DFT results

RhNiSi4 (R-3m) by HSE06 => N(E) within ~0.2 eV of EF 0.151 states/eV per atom, arithmetic mean of the Voigt and Reuss shear moduli 49.65 GPa, VRH Young's modulus 136.1 GPa, elastic stiffness constant C11 245.0 GPa, elastic stiffness constant C12 138.0 GPa, elastic stiffness constant C13 131.9 GPa
Zr2N (I41/amd), (001) in-plane biaxial strain of +1.5% by WC => N(E) within ~0.2 eV of EF 0.458 states/eV per atom
Zr2Pd2LiAg (Amm2) by LDA (VWN) => N(E) within ~0.2 eV of EF 0.572 states/eV per atom
ZrTaSeTe3 (P3m1), +1% biaxial strain in the (0001) plane by rVV10 => N(E) within ~0.2 eV of EF 0.545 states/eV per atom, elastic strain energy 1.770 meV per atom, average in-plane stress (tensile positive) 0.968 GPa
PdGeTe (Pmn21) by r2SCAN => N(E) within ~0.2 eV of EF 0.333 states/eV per atom, polarization-averaged intraband plasma energy 3.147 eV, ρ × λ (directional average) 27.81 10⁻¹⁶ Ω m²
YAu2Zn3 (P6/mmm) by HISS => N(E) within ~0.2 eV of EF 0.284 states/eV per atom
rock-salt tantalum(IV) carbide, (110) in-plane biaxial strain of +1.6% by r2SCAN => N(E) within ~0.2 eV of EF 0.308 states/eV per atom, average vF 9.712 10⁵ m/s, polarization-averaged intraband plasma energy 8.284 eV, ρ × λ (directional average) 7.156 10⁻¹⁶ Ω m², average in-plane stress (tensile positive) 10.24 GPa; vs observed: unstrained TaC (Fm-3m): plasma energy 7.9 eV (fit to optical phase data)
WCu2 (I4/mmm) by HSE06 => N(E) within ~0.2 eV of EF 0.429 states/eV per atom, average vF 6.386 10⁵ m/s
vanadium aluminium carbide MAX phase (P63/mmc), (10-10) in-plane biaxial strain of -1% by PBEsol => N(E) within ~0.2 eV of EF 0.540 states/eV per atom, elastic strain energy 3.050 meV per atom, average in-plane stress (tensile positive) -4.194 GPa
TaMo8 (I4/mmm), +0.75% shear, axes [001] and [100] by r2SCAN => N(E) within ~0.2 eV of EF 0.483 states/eV per atom, elastic strain energy 0.253 meV per atom, tangential stress 0.732 GPa
ordered Ba0.5Sr1.5Zn (P4mm), uniaxial strain ∥ [001]: +2% by PBEsol => N(E) within ~0.2 eV of EF 0.812 states/eV per atom, elastic strain energy 1.440 meV per atom, uniaxial stress (tension positive) 0.600 GPa
CrB-type nickel monoboride, +4.5% shear, axes [010] and [100] by HSE06 => N(E) within ~0.2 eV of EF 0.192 states/eV per atom, average vF 6.703 10⁵ m/s, elastic strain energy 7.239 meV per atom, tangential stress 6.543 GPa
Ba2LaZrO6 (C2/m) by HSE06 => N(E) within ~0.2 eV of EF 0.849 states/eV per atom
YTi2Mn3 (P4/mmm) by r2SCAN (remark: doubtful) => N(E) within ~0.2 eV of EF 1.052 states/eV per atom, spin polarisation in the vicinity of the Fermi level -40.52 %, largest on-site spin moment 3.626 Bohr magnetons
NbRu (Cmmm) by r²SCAN+SOC => N(E) within ~0.2 eV of EF 0.971 states/eV per atom, average vF 4.260 10⁵ m/s
Sr2Pt3Sn (R-3m) by HSE06 => N(E) within ~0.2 eV of EF 0.397 states/eV per atom
YAu2Sn (I4/mmm) by r²SCAN-L => N(E) within ~0.2 eV of EF 0.341 states/eV per atom, average vF 9.975 10⁵ m/s
FePd2Cu (P4/mmm), uniaxial strain ∥ [001]: -0.75% by PBEsol => N(E) within ~0.2 eV of EF 0.678 states/eV per atom, average vF 4.405 10⁵ m/s, spin polarisation in the vicinity of the Fermi level -52.60 %, largest on-site spin moment 3.013 Bohr magnetons, elastic strain energy 0.225 meV per atom, uniaxial stress (tension positive) -0.532 GPa
Mn5Fe (P-62m) by LAK => N(E) within ~0.2 eV of EF 1.177 states/eV per atom
Pd7Sn (Fm-3m) by r2SCAN => N(E) within ~0.2 eV of EF 1.108 states/eV per atom
CaSn2Sb (P4/mmm), (001) in-plane biaxial strain of -3% by HSE06 => N(E) within ~0.2 eV of EF 0.453 states/eV per atom, average in-plane stress (tensile positive) -2.615 GPa
Sc3NiCu2 (P4/mmm) by PBEsol => N(E) within ~0.2 eV of EF 0.734 states/eV per atom, arithmetic mean of the Voigt and Reuss shear moduli 44.75 GPa, VRH Young's modulus 117.6 GPa, elastic stiffness constant C11 154.8 GPa, elastic stiffness constant C12 82.79 GPa, elastic stiffness constant C13 80.14 GPa
Al3Ni2 (Immm), (100) in-plane biaxial strain of +1% by LDA => N(E) within ~0.2 eV of EF 0.432 states/eV per atom
Ti2TaC3 (Immm) by rMS-RPBEl => N(E) within ~0.2 eV of EF 0.257 states/eV per atom
Ba2PdGe (Amm2) by PBEsol => N(E) within ~0.2 eV of EF 0.556 states/eV per atom, average vF 3.182 10⁵ m/s, polarization-averaged intraband plasma energy 2.204 eV, ρ × λ (directional average) 37.36 10⁻¹⁶ Ω m²
LuAg2In (Fm-3m) by HSE06 => N(E) within ~0.2 eV of EF 0.257 states/eV per atom, average vF 9.493 10⁵ m/s
Zr2CO (R-3m) by r2SCAN => N(E) within ~0.2 eV of EF 0.281 states/eV per atom, average vF 6.804 10⁵ m/s, polarization-averaged intraband plasma energy 5.818 eV, unscreened plasma energy in the basal plane 6.681 eV, free-carrier plasma energy in the c direction 3.502 eV, ρ × λ (directional average) 12.37 10⁻¹⁶ Ω m²
HfTaTi2N4 (Cmmm) by TM => N(E) within ~0.2 eV of EF 0.421 states/eV per atom
WVPd4 (P4/mmm) by r2SCAN => N(E) within ~0.2 eV of EF 0.863 states/eV per atom, polarization-averaged intraband plasma energy 5.958 eV, unscreened plasma energy in the basal plane 6.645 eV, free-carrier plasma energy in the c direction 4.264 eV, ρ × λ (directional average) 7.446 10⁻¹⁶ Ω m², ab-plane ρ × λ 6.086 10⁻¹⁶ Ω m²
beta-Sn (I41/amd), -3.6% uniaxial strain along [100], other dimensions held by TPSS => N(E) within ~0.2 eV of EF 0.452 states/eV per atom, average vF 13.01 10⁵ m/s, uniaxial stress (tension positive) -2.388 GPa
TiNbWAg (Pmmm) by AM05 => N(E) within ~0.2 eV of EF 0.865 states/eV per atom, average vF 3.665 10⁵ m/s
V8Pd (I4/mmm), at 3 GPa by TM => N(E) within ~0.2 eV of EF 1.046 states/eV per atom